## Pb2SnTa4O13 in Cm, (001) surface
PBEsol results
surface energy: 0.86 J/m2

## LiAgCuAlSe4 in I-4
r2SCAN+rVV10, from the optical spectrum results
plasma energy of the free electrons: 2.46 eV

## lead bismuth telluride Pb3Bi2Te6 in Fddd, (113) surface
r2SCAN+rVV10 results
surface energy: 0.36 J/m2

## sodium palladium hydride Na2PdH4 in I4/mmm
HSE06 results
calculated band gap: 3.45 eV

## yttrium aluminum germanide Y2Al3Ge in R-3m
r²SCAN results
magnetic moment: 0.00 μB/atom

## Ho3Zr2Al4 in P63/mcm
PBEsol results
formation energy: -0.31 eV/atom

## cadmium zinc hafnium nitride CdZnHf2N4 in R3m
r2SCAN+rVV10 results
density: 9.17 g/cm³
energy above competing phases: 148 meV/atom
cohesive energy: 5.49 eV/atom

## Bi12WMo3Te2O36 in P1
a switching path (energies and Berry phases in PBEsol) results
ideal switching field: 3.8 MV/cm

## Pa-Sn compound PaSn4 in I4/m, (231) surface
PBEsol results
surface energy: 0.91 J/m2

## zinc cobalt sulfide Zn3CoS4 in I-42m, temperature: 300
r²SCAN results
remark: without scattering by spins
lattice thermal conductivity in its best direction at 300 K by the Boltzmann equation in r2SCAN: 36.73 W/(m K)
mean lattice thermal conductivity with one isotope of each element at 300 K by the Boltzmann equation in r2SCAN: 39.98 W/(m K)
lattice thermal conductivity along a at 300 K by the Boltzmann equation in r2SCAN: 36.73 W/(m K)
lattice thermal conductivity along b at 300 K by the Boltzmann equation in r2SCAN: 36.73 W/(m K)
lattice thermal conductivity along c at 300 K by the Boltzmann equation in r2SCAN: 36.11 W/(m K)

## K2Na2Sr2Hg2BiSbAs2 in Pm
HSE06 with spin-orbit coupling results
band gap with spin-orbit coupling in HSE06: 0.12 eV
spin splitting at the valence edge in HSE06: 180 meV
linear coefficient of the valence edge's spin splitting in HSE06: 3.93 eV Å
share of Rashba's pattern in the valence edge's spins in HSE06: 49 %
share of the valence edge's spins on one axis in HSE06: 100 %
overall share of the valence edge's spins on one axis in HSE06: 65 %

## Ag2HgSiSe3S in Cm
PBEsol, with the gap widened to HSE06's results
electronic permittivity with the gap widened to HSE06's: 7.9
static permittivity with the gap widened to HSE06's: 13.6

## Li-Zn-Ga compound LiZnGa in P63/mmc, (10-12) surface
r²SCAN results
surface energy: 0.70 J/m2

## Cs4BaSr3As4O12 in P1
HSE06 results
lattice thermal conductivity along a at 300 K by the Boltzmann equation in HSE06: 0.33 W/(m K)
lattice thermal conductivity along b at 300 K by the Boltzmann equation in HSE06: 0.67 W/(m K)
lattice thermal conductivity along c at 300 K by the Boltzmann equation in HSE06: 0.40 W/(m K)
free path beyond which half of the heat is carried at 300 K by the Boltzmann equation in HSE06: 4.4 nm
mean lattice thermal conductivity with one isotope of each element at 300 K by the Boltzmann equation in HSE06: 0.46 W/(m K)
share of the heat-carrying phonons' scattering that is by four-phonon collisions at 300 K by the Boltzmann equation in HSE06: 28.4 %

## cobalt boride Co3B in Pnma
r²SCAN results
density: 8.43 g/cm³
energy above competing phases: 39 meV/atom
cohesive energy: 5.20 eV/atom
states at Fermi level: 0.78 per eV per atom
lab value: density 8.13 g/cm³ (orthorhombic)

## CuAlS2 in Pmc21
r²SCAN results
volume: 18.4 Å³/atom
lab value: CuAlS2 (I-42d): volume 18.57 Å³/atom (diffraction)

## NaHoSe2 in R-3m
r2SCAN+rVV10 results
formation energy: -1.99 eV/atom

## CaPtO3 in Cmcm, temperature: 300
HSE06 results
lattice thermal conductivity in its best direction at 300 K by the Boltzmann equation in HSE06: 46.27 W/(m K)
mean lattice thermal conductivity with one isotope of each element at 300 K by the Boltzmann equation in HSE06: 27.18 W/(m K)
share of the heat-carrying phonons' scattering that is by four-phonon collisions at 300 K by the Boltzmann equation in HSE06: 5.0 %
free path beyond which half of the heat is carried at 300 K by the Boltzmann equation in HSE06: 46.9 nm
lattice thermal conductivity along a at 300 K by the Boltzmann equation in HSE06: 46.27 W/(m K)
lattice thermal conductivity along b at 300 K by the Boltzmann equation in HSE06: 11.51 W/(m K)

## Tm2Mo2O7 in I41/a
r2SCAN+U results
formation energy: -3.00 eV/atom

## Sr4YRh5Al20Si10 in P4/m
Meep, on r2SCAN results
wire-grid extinction ratio at 365 nm: 35.0 dB
wire-grid transmittance at 365 nm: 65 %

## TiMo2C2 in P-3m1
r²SCAN results
bulk modulus: 283 GPa

## Sc4Hf2Tc3Al3 in P-3m1
r2SCAN, with independent particles results
film's extinction coefficient k at 365 nm: 3.04
film's refractive index n at 365 nm: 3.02

## tungsten aluminum boride W4Al3B4 in Immm
r2SCAN+rVV10 results
bulk modulus: 242 GPa

## titanium tin oxide Ti3SnO8 in Immm
DD-r2SCANH with spin-orbit coupling results
excess of the least direct gap over the band gap by DD-r2SCANH: 0.00 eV